Computed values

Calculations on cubic perovskite BaZrO3 with HSEsol yield a theoretical band gap of 4.60 eV. In the lab, BaZrO3 (Pm-3m) shows a band gap of 5.3 eV (cubic perovskite).
With HSE06@PBE, we obtain for alpha-LaB3O6 (+2.4% biaxial strain in the (001) plane, other dimensions held) a theoretical band gap of 7.65 eV.
With HSE06, we obtain for Cs2BiPO4 in C2 a theoretical band gap of 2.88 eV.
With rVV10, we obtain for WMoS2Se2 in Cm (+3.6% uniaxial strain along [001]) a theoretical band gap of 0.68 eV. Experimentally, WMoS2Se2 (alloy, P63/mmc) has an optical gap of 1.74 eV (nanostructure, UV-Vis absorbance).
Calculations on layered hexagonal AlN in P6_3/mmc (started as P63/mmc) with r2SCAN0 yield a theoretical band gap of 5.79 eV. Experimentally, AlN (phase not stated) has a band gap of 6.28 eV (5 K, direct, optical absorption).
Calculations on MgCd3S3Se in Pm with HSE06@PBE yield a theoretical band gap of 2.08 eV.
With HSE06@PBE, we obtain for Cd8SSeTe6 in Pmm2 (+1% biaxial strain in the (100) plane, other dimensions held) a theoretical band gap of 1.06 eV.
With HSE03, we obtain for ilmenite-type MnGeO3 in R-3 a theoretical band gap of 3.28 eV.
With PBEsol, we obtain for TiVGe2 in Pmmm (at 4.5 GPa) a theoretical band gap of 0.00 eV.
Calculations on Cu2CN2 in I4/mmm (-2.25% biaxial strain in the (100) plane) with r2SCAN yield a theoretical band gap of 0.36 eV.
With PBEsol, we obtain for ZrGeO4 in I-4m2 a theoretical band gap of 3.05 eV.
Calculations on K2BrI in P4/mmm (+4.5% shear strain between [100] and [001]) with GW (G0W0 from PBE) yield a theoretical band gap of 5.05 eV.